Q: What does SevenNet-l3i5 (machine-learned potential) give for L21 InCo<sub>2</sub>Fe?
A: The volume is 13.4 Å³ per atom.
Experiment gives it a volume of 11.67 Å³/atom (diffraction).

Q: What does HISS+SOC give for SnCd<sub>2</sub>SiP<sub>4</sub> (#82)?
A: The theoretical band gap is 2.36 eV.

Q: What does DFT (PBEsol) give for NiPrB<sub>2</sub> (#38)?
A: The formation energy is -0.26 eV per atom.

Task: estimate the MS1 result for elemental silicon-III (+0.5% equibiaxial strain in (111)).
Answer: energy relative to the unstrained cell 0.608 meV/atom and mean in-plane stress, positive in tension 1.080 GPa